monoclinic V₂Ti₃N₄ (C2/m), at 12 GPa
functional: HSE06
calculated band gap: 0.00 eV

SrPdCuZn (R3m), on the lattice of SrNiCuZn
functional: PBEsol
calculated band gap: 0.00 eV

3R-niobium disulfide (R3m), at 4 GPa
functional: HSEsol
calculated band gap: 0.00 eV
experiment: NbS2 (P63/mmc) at ambient pressure: band gap 0 eV (a metal, no gap)

double perovskite barium iron molybdate (Fm3̄m), -2.4% biaxial strain in the (110) plane
functional: r2SCAN
calculated band gap: 0.00 eV

orthorhombic Sr₄TeSe₃ (Imma)
functional: DD-r2SCANH
calculated band gap: 3.40 eV

Cr5NiSe8 (P2/m)
functional: HSE06
remark: doubtful
calculated band gap: 0.00 eV

hexagonal AuYO₂ (P6₃/mmc), +3% uniaxial strain along [11-20]
functional: HSE06@PBE
calculated band gap: 3.25 eV

C54 TiGe2 (Fddd), +3% uniaxial strain along [100]
functional: r2SCAN+rVV10
calculated band gap: 0.00 eV
experiment: unstrained TiGe2 (Fddd): band gap 0 eV (metallic, no gap)

zinc-blende MgSe (F-43m)
functional: DSH
calculated band gap: 4.51 eV
experiment: band gap 4.05 eV (zinc blende, 300 K)

trigonal ZrSe₂O₆ (P3̄m1)
functional: r2SCAN+D3(BJ)
calculated band gap: 4.41 eV

orthorhombic Pb₂SnLa₆ (Amm2), on the lattice of La6GePb2
functional: LAK
calculated band gap: 0.00 eV

trigonal In₆N₄PAs (P3m1), -2% biaxial strain in the (0001) plane
functional: PBEsol
calculated band gap: 0.00 eV

CsTiS2 (R3m)
functional: r2SCAN+rVV10
calculated band gap: 0.00 eV

trigonal magnesium nitride (Mg₃N₂) (P3̄m1), +3% biaxial strain in the (11-20) plane, other dimensions held
functional: r2SCANh
calculated band gap: 2.57 eV
experiment: unstrained Mg3N2 (anti-bixbyite, Ia-3): band gap 2.8 eV

BN (P-6m2), +3% uniaxial strain along [1-100]
functional: LDA (VWN)
calculated band gap: 4.03 eV
experiment: unstrained BN (P-6m2): optical gap 6.04 eV (deep-UV cryogenic micro-photoluminescence of the exciton)

trigonal Ga₂Ag₂MgSr (P3̄m1)
functional: HSE06
calculated band gap: 0.00 eV